Within DFT (PBE), Fe6Co [C2/m] (-0.8% biaxial strain in the (001) plane) is found to have a longest distance from Fe to its first shell of neighbours of 2.480 Å and a strain normal to the (001) plane of 0.615 %. Within PBE0, PbCdI4 [P2/m] is found to have a calculated band gap of 3.44 eV. Ti3MoS7Se [P3m1] (+3.6% uniaxial strain along [11-20]) was studied in LDA (VWN), where its calculated band gap equals 0.00 eV. strontium titanium oxide (SrTiO3) [Amm2] (-1.5% uniaxial strain along [001]) was studied in DFT (r2SCAN) (remark: doubtful), where its volume equals 11.9 Å³ per atom. In experiments on unstrained SrTiO3 (Pm-3m), the volume is 11.91 Å³/atom (diffraction). Within PET-OMat-S (machine-learned potential), TiTaSiGe [Pmmm] (-4.5% biaxial strain in the (001) plane) is found to have a volume of 15.4 Å³ per atom. Within DFT (PBE), bismuth manganese trioxide (BiMnO3) [R3m] (-1% biaxial strain in the (11-20) plane) is found to have a lattice constant c of 7.071 Å, a density of 8.086 g/cm³, a mean distance to the nearest neighbour of 2.018 Å, a shortest distance from O to its first shell of neighbours of 1.953 Å, a longest distance from O to its first shell of neighbours of 2.251 Å and a strain normal to the (11-20) plane of 0.727 %. In the lab, unstrained BiMnO3 (perovskite) shows a density of 8.43 g/cm³ (from unit-cell volume). Within MACE-MPA-0 (machine-learned potential), SnSiO4 [P2_1] is found to have a volume of 18.4 Å³ per atom. Within DFT (PBEsol), BaCuGaP2 [I-4m2] (+1% uniaxial strain along [100]) (remark: doubtful) is found to have a mean transverse strain of -0.255 %.